DFT results

We ran DFT-PBEsol on monoclinic Zn₂Sb₂O₇ [C2/m] and found that its reciprocal of the direction-averaged inverse hole effective mass is 2.674 m_e, its Voigt–Reuss–Hill shear modulus is 25.85 GPa, its E_Hill is 69.59 GPa, its highest Gamma-point phonon wavenumber of the calculated cell is 893.1 1/cm, its Poisson's ratio (Voigt–Reuss–Hill average) is 0.346 and its polycrystalline P-wave velocity is 4.634 km s⁻¹. We ran SevenNet-0 (machine-learned potential) on cubic TaIr₇ [Fm3̄m] and found that its polycrystalline P-wave velocity is 4.384 km s⁻¹, its transverse wave speed cT in a polycrystalline solid is 1.722 km s⁻¹ and its Debye temperature from elastic constants is 236.0 K. When monoclinic CuAl₅ [C2/m] is calculated with DFT-HSE06, the average DOS within approximately ±0.2 eV of the Fermi level is 0.322 states/eV per atom. We ran rVV10 on triclinic ordered Si₀.₇₅Ge₀.₂₅TeI [P1] (under biaxial strain of -2.25% in the (010) plane) and found that its ΔE vs. the undeformed cell is 4.319 meV atom⁻¹ and its half-trace of the in-plane stress tensor (compression negative) is -0.919 GPa. We ran r2SCAN+rVV10+SOC on cubic HfScTa₄ [F4̄3m] and found that its formation energy is 0.20 eV/atom. We ran PET-MAD-S 1.6 (machine-learned potential) on BaCaAu2P2 [P-3m1] and found that its single-crystal elastic constant C44 is 32.34 GPa, its Poisson's ratio (Voigt–Reuss–Hill average) is 0.255, its polycrystalline P-wave velocity is 3.934 km s⁻¹, its transverse wave speed cT in a polycrystalline solid is 2.255 km s⁻¹ and its Debye temperature from elastic constants is 261.6 K. When SnGe3SeTe3 [Pm] (-1% biaxial strain in the (001) plane) is calculated with rVV10, the calculated Eg (direct) is 0.482 eV. We ran DFT-r2SCAN on Ba3SrBi2In2S10 [Cm] and found that its ρ_calc is 4.984 g/cm³, its mean NN distance is 2.684 Å, its cell parameter a is 18.31 Å, its b is 4.167 Å, its c is 12.82 Å and its conventional unit-cell parameter β is 90.70 deg. We ran r2SCAN+D3(BJ)-ATM on monoclinic NaCdClBr₂ [P2₁/m] and found that its formation energy is -1.57 eV/atom. We ran PET-OMAD-S (machine-learned potential) on PbGe12Si3 [P3m1] and found that its bulk modulus K is 63 GPa. We ran DFT-r2SCAN on orthorhombic Ca₃MgO₄ [Cmmm] (ε = +1.6% along [001], all other strain components zero) and found that its lowest zone-center optical phonon frequency (negative if imaginary) is 104.3 1/cm, its relative permittivity εr (electronic contribution, averaged over directions) is 3.477 and its n∞ (orientational average) is 1.865. We ran DFT-HSE06 on monoclinic BAl₂As₂Sb [Pm] and found that its volume per atom is 21.3 Å³/atom. We ran DFT-PBEsol on monoclinic Lu₂Ti₂O₇ [C2/m] (under uniaxial strain of +1.5% in the [001] direction) and found that its volume per atom is 14.1 Å³/atom. We ran optB86b-vdW on monoclinic Hf₃N₄ [C2/m] (remark: doubtful: it includes the strain energy of another functional's geometry) and found that its formation energy is -1.88 eV/atom. We ran DFT-r2SCAN on CuZr2 [C2/m] (at 7.5 GPa) and found that its calculated band gap is 0.00 eV. In experiments on CuZr2 (I4/mmm) at ambient pressure, the band gap is 0 eV (a metal, no gap). When β-PtO₂ [Pnnm] (under uniaxial strain of -3% in the [001] direction) is calculated with DFT-HSE06, the lowest zone-center optical phonon frequency (negative if imaginary) is 186.7 1/cm. When orthorhombic TaTiV₂N₄ [Pmm2] is calculated with DFT-HSE06, the average DOS within approximately ±0.2 eV of the Fermi level is 0.389 states/eV per atom. We ran DFT-r2SCAN on orthorhombic LiInSSe [I2₁2₁2₁] (under uniaxial strain of -3% in the [100] direction) and found that its largest Se–ligand distance in the first coordination shell is 2.584 Å and its mean transverse strain ε_trans is 1.104 %. When Ca2MgCo2 [Immm] (on the lattice of Ca2MgRh2) is calculated with DFT-PBEsol (remark: without LO-TO splitting), the highest-frequency Γ mode without LO–TO splitting is 236 1/cm. When TiRuO3 [R-3] is calculated with DFT-HSE06, the Debye temperature from elastic constants is 569.8 K. We ran r2SCAN+rVV10 on tetragonal NiAuSn [I4/mmm] and found that its formation energy is -0.09 eV/atom. When Be2Cd3STe4 [Imm2] (at 8 GPa) is calculated with DFT-r2SCAN, the calculated Eg (direct) is 1.703 eV. We ran r2SCAN+rVV10 on L12 MnPt₃ [Pm3̄m] and found that its average DOS within approximately ±0.2 eV of the Fermi level is 0.711 states/eV per atom, its mean Fermi velocity ⟨vF⟩ is 4.749 10⁵ m/s, its spin polarization near the Fermi level is 21.67 % and its largest atomic spin magnetic moment is 4.039 Bohr magnetons. Experiment gives it an ordered moment of 3.72 μB (for Mn, Mn site, incompletely ordered alloy, polarized neutron diffraction). When CaCdSi [Cmcm] is calculated with DFT-r2SCAN, the average DOS within approximately ±0.4 eV of the Fermi level is 0.170 states/eV per atom and the highest Gamma-point phonon wavenumber of the calculated cell is 310.7 1/cm. When monoclinic Ba₂Nb₂O₇ [C2/m] (under uniaxial strain of +1.5% in the [010] direction) is calculated with DFT-r2SCAN (remark: without LO-TO splitting), the highest-frequency Γ mode without LO–TO splitting is 891 1/cm. We ran DFT (LDA) on rhombohedral ordered Sr₀.₅Ca₀.₅S [R3̄m] and found that its volume per atom is 23.7 Å³/atom. We ran DFT-HSE06 on tetragonal CaAu₂InS₄ [I4̄2m] and found that its average DOS within approximately ±0.2 eV of the Fermi level is 0.122 states/eV per atom, its single-crystal elastic constant C11 is 95.09 GPa, its single-crystal elastic constant C12 is 125.8 GPa, its single-crystal elastic constant C13 is 23.29 GPa, its single-crystal elastic constant C33 is 78.17 GPa and its single-crystal elastic constant C44 is 5.78 GPa. When rhombohedral ordered Hg₀.₂Zn₀.₈Se₀.₄Te₀.₆ [R3m] is calculated with HISS, the calculated band gap is 0.97 eV. We ran DFT-r2SCAN on monoclinic ordered Zn₀.₅Cd₀.₅S₀.₅Se₀.₅ [Cm] (pressure: 1 GPa) and found that its lowest zone-center optical phonon frequency (negative if imaginary) is 39.45 1/cm, its relative permittivity εr (electronic contribution, averaged over directions) is 5.875 and its n∞ (orientational average) is 2.424. When Ga2LuAlS6 [R3] is calculated with DFT-PBEsol (remark: without LO-TO splitting), the highest-frequency Γ mode without LO–TO splitting is 363 1/cm. When cubic Zr₃In [Pm3̄n] is calculated with PET-OMAD-S (machine-learned potential), the polycrystalline P-wave velocity is 4.276 km s⁻¹, the transverse wave speed cT in a polycrystalline solid is 2.054 km s⁻¹ and the Debye temperature from elastic constants is 246.7 K. When orthorhombic Co₂N [Pnnm] (under biaxial strain of +1.6% in the (001) plane) is calculated with DFT (LDA), the volume per atom is 8.7 Å³/atom. Measurements on unstrained Co2N (Pnnm) find a volume of 9.52 Å³/atom (diffraction).